| Crystal | Space group | Theory | Volume [Å³/atom] | measured |
|---|---|---|---|---|
| Cs2RhVS4 | #70 | r²SCAN+rVV10 | 29.1 | - |
| NaTl(SO4)2 | #12 | r²SCAN | 13.5 | - |
| KFeP2O7 | #14 | r²SCAN+U | 13.3 | volume 13.10 Å³/atom (diffraction) |
| Na2LuF6 | P1 | r²SCAN | 11.9 | - |
| TiV2W | #225 | r²SCAN | 15.0 | - |
| CaLa3Cu2 | #26 | r²SCAN | 28.2 | - |
| Ru2GaB | Cmcm | r²SCAN | 11.8 | - |
| C6H16Cl4N2Pb | P21/c | r²SCAN+rVV10 | 11.7 | volume 12.00 Å³/atom (173 K, diffraction) |
| Y6NiCu2 | #71 | r²SCAN | 24.6 | - |
| Cs2MnGeBr6 | #225 | r²SCAN+U+rVV10 | 32.2 | - |
| La2Se5 | #63 | r²SCAN+rVV10 | 25.5 | - |
| SrNiCu2 | #166 | r²SCAN | 19.1 | - |